First-principles data

## LaRhSi3 in I4mm, no. 107, +2.4% shear, axes [100] and [001]
DFT-PBE results
average DOS within approximately ±0.2 eV of the Fermi level: 0.353 states/eV per atom

## Mn3Ge in P63/mmc
DFT-PBEsol results
average DOS within approximately ±0.2 eV of the Fermi level: 1.279 states/eV per atom
spin polarization near E_F: 51.12 %
largest local magnetic moment (spin contribution): 1.465 μB
observed: ordered moment = 2.2 μB (hexagonal, breathing kagome, for Mn, 10 K, polarized neutron diffraction)

## AlCoCuPt in P4mm, no. 99, using the TiCoCuAl cell parameters
DFT-PBEsol results
average DOS within approximately ±0.2 eV of the Fermi level: 0.879 states/eV per atom
Fermi velocity averaged over the Fermi surface: 2.650 10⁵ m/s
spin polarization near E_F: -52.11 %
largest local magnetic moment (spin contribution): 1.063 μB

## L12 Pd3Mn in Pm-3m
DFT-r2SCAN results
average DOS within approximately ±0.2 eV of the Fermi level: 0.761 states/eV per atom
spin polarization near E_F: -37.57 %
largest local magnetic moment (spin contribution): 4.181 μB
observed: Pd3Mn (long-period Cu3Au-type superlattice, I4/mmm): ordered moment = 4.1 μB (powder, for Mn, neutron diffraction)

## HfTaAlC in P-3m1
DFT-PBE results
average DOS within approximately ±0.2 eV of the Fermi level: 0.311 states/eV per atom

## Ru2TiW in P4/mmm, no. 123, -4.5% biaxial strain parallel to (001)
DFT-r2SCAN results
average DOS within approximately ±0.2 eV of the Fermi level: 0.612 states/eV per atom
Fermi velocity averaged over the Fermi surface: 5.600 10⁵ m/s
total energy per atom referenced to zero strain: 73.24 meV atom⁻¹
average in-plane normal stress (+ tensile, − compressive): -17.33 GPa

## BaO6Ru2Sr in P4/mmm, no. 123
SCAN results
average DOS within approximately ±0.2 eV of the Fermi level: 0.995 states/eV per atom
largest local magnetic moment (spin contribution): 0.001 μB

## Ge3NbSi3W2 in I4mm, no. 107
DFT-r2SCAN results
average DOS within approximately ±0.2 eV of the Fermi level: 0.234 states/eV per atom